Calculated properties

DFT-PBEsol run on Ni₃Cu₃Sn₂ [Pmm2], [001] axis strained by +1%, remaining dimensions unchanged finished: nearest-neighbor distance averaged over all atoms = 2.577 Å, min. Ni–1NN distance = 2.542 Å, largest Ni–ligand distance in the first coordination shell = 2.806 Å
AM05 run on RuCu₄ [R3̄m], same cell size and shape as NiCu₄ finished: calculated E_g = 0.00 eV
DFT-PBE run on Li₂ScInO₄ [I4̄m2] finished: cell volume per atom = 11.0 Å³/atom
DFT-PBEsol run on Sn₄C₃Ge [P3m1], +0.75% biaxial strain parallel to (112̄0) finished: unit-cell parameter a = 3.683 Å, lattice constant c = 12.78 Å, theoretical density = 6.498 g/cm^3, nearest-neighbor distance averaged over all atoms = 2.248 Å, min. C–1NN distance = 2.192 Å, largest C–ligand distance in the first coordination shell = 2.235 Å
SCC-DFTB (tight binding) run on 2H-silver, hexagonal close-packed starting structure finished: bulk modulus B = 107 GPa [experimental value: Ag (Fm-3m): bulk modulus 100 GPa (approximate value)]
rev-vdW-DF2 run on titanium disulfide [P3̄m1] finished: E_f = -1.48 eV per atom [experimental value: formation enthalpy -407 kJ/mol (powder, thermochemical tables of Kubaschewski et al.)]
WC run on ZrSnSe₄, atomically thin sheet, same cell size and shape as ZrSnS₄ finished: density of states N(E) averaged over approximately E_F ± 0.2 eV = 0.202 states/eV per atom
DFT (LDA) run on TlGaPAs [Pmm2], under uniaxial strain of -1% in the [001] direction finished: calculated E_g = 0.00 eV